Computed values

Hf5Ru3 (space group P4/mmm) by DFT-r2SCAN => mean atomic volume 18.0 A^3/atom
C4H12Cl4Se2Te (space group P21/c) by r²SCAN+rVV10 => mean atomic volume 14.0 A^3/atom [experimental value: volume 14.16 Å³/atom (100 K, diffraction)]
RhPdZnAl (space group P4mm) by DFT-r2SCAN => mean atomic volume 13.6 A^3/atom
Y₂IrCuGa₄ (space group Amm2) by DFT-r2SCAN => mean atomic volume 17.9 A^3/atom
Y₁₃Al₂ (space group P1̄) by DFT-r2SCAN => mean atomic volume 30.9 A^3/atom
Ti₂VCo (space group Fm3̄m) by DFT-r2SCAN => mean atomic volume 14.3 A^3/atom
Au2InSn3 (space group Ibam) by DFT-r2SCAN => mean atomic volume 25.9 A^3/atom
RaSr₃Sn₄O₁₂ (space group Amm2) by DFT-r2SCAN => mean atomic volume 13.6 A^3/atom
NaGeS₂ (space group P2/m) by DFT-r2SCAN => mean atomic volume 23.9 A^3/atom
PaBr5 (space group P21/c) by r²SCAN+rVV10 => mean atomic volume 35.1 A^3/atom
CaSbTe2 (space group P4/mmm) by r²SCAN+rVV10 => mean atomic volume 31.6 A^3/atom
MgRhGe₄ (space group I4/mcm) by DFT-r2SCAN => mean atomic volume 17.6 A^3/atom